Compound & Space group & System & Theory & Remark & Volume per atom [Å³/atom] & measured \\
\hline
tetragonal ordered RbO$_4$I$_{0.5}$Br$_{0.5}$ & I$\bar{4}$m2 & at 7.5 GPa & HSE06 & - & 16.1 & - \\
cubic PtTa & Pm$\bar{3}$m & - & WC & - & 16.7 & - \\
tetragonal Cs$_2$UO$_4$ (caesium uranate) & I4/mmm & +0.75% biaxial strain in the (001) plane & r2SCAN & - & 20.9 & - \\
tetragonal MoTi$_2$Cd & P4/mmm & - & LDA & - & 16.2 & - \\
rhombohedral MoCuF$_6$ & R$\bar{3}$ & - & PBEsol & - & 13.0 & - \\
Cd6TiO8 & Fm-3m & at 4 GPa & HSE06 & - & 13.2 & - \\
tetragonal InSbSe$_2$ & P4/mmm & - & HSE06 & - & 25.6 & - \\
orthorhombic Pt$_2$MgSi$_2$ & Cmcm & - & PBEsol & - & 16.3 & - \\
MgCdZn4O6 & P3m1 & - & r2SCAN & - & 12.5 & - \\
cubic IrLaSi & P2$_1$3 & at 1 GPa & PBEsol & - & 21.3 & IrLaSi (P213) at ambient pressure: volume = 21.47 Å³/atom (diffraction) \\
tetragonal Ir$_2$FeNb & P4/mmm & - & r2SCAN & doubtful & 14.5 & - \\
rhombohedral Ni$_3$Mn$_2$ & R$\bar{3}$m & -3.6% biaxial strain in the (10-10) plane & MEAM (force field) & - & 11.1 & - \\
tetragonal NiCoYAs$_2$ & P4/nmm & - & PBEsol & - & 15.3 & - \\
Ga2SiSe & I-42d & - & LDA & - & 22.8 & - \\
rhombohedral ordered Sn$_{1.5}$Si$_{2.5}$C$_3$ & R3m & - & PET-MAD-S 1.6 (machine-learned potential) & - & 14.7 & - \\
bronze-phase titanium(IV) oxide & - & -1% uniaxial strain along [100] & PBEsol & - & 11.8 & unstrained TiO2 (P42/mnm): volume = 10.38 Å³/atom (diffraction) \\
orthorhombic AgAu$_4$SbSn$_2$ & Pmm2 & - & PET-MAD-S 1.6 (machine-learned potential) & doubtful: it relaxed to a cell whose proportions differ from the given one's by over 8% & 22.1 & - \\
TiNb4Mo5 & P4/mmm & - & GAM & - & 16.7 & - \\
trigonal ordered Sc$_{0.5}$Al$_{2.5}$BN$_4$ & P3m1 & - & PBEsol & - & 9.8 & - \\
tetragonal Al$_5$Mn$_2$Mo & I4/mmm & -1.5% uniaxial strain along [100] & r2SCAN & - & 14.1 & - \\
monoclinic NbTiSi$_4$ & C2/m & +1.5% biaxial strain in the (001) plane & PBEsol & - & 14.6 & - \\
rock-salt YN & Fm-3m & -1.5% biaxial strain in the (111) plane & HSE06 & - & 14.2 & unstrained YN (Fm-3m): volume = 14.65 Å³/atom (diffraction) \\
tetragonal Cu$_2$ScLuO$_2$Se$_2$ & P4mm & at 5 GPa & HSE06 & - & 14.7 & - \\
NiAs-type aluminium arsenide & - & +2% uniaxial strain along [0001] & OFR2 & - & 18.1 & unstrained AlAs (F-43m): volume = 22.67 Å³/atom (diffraction) \\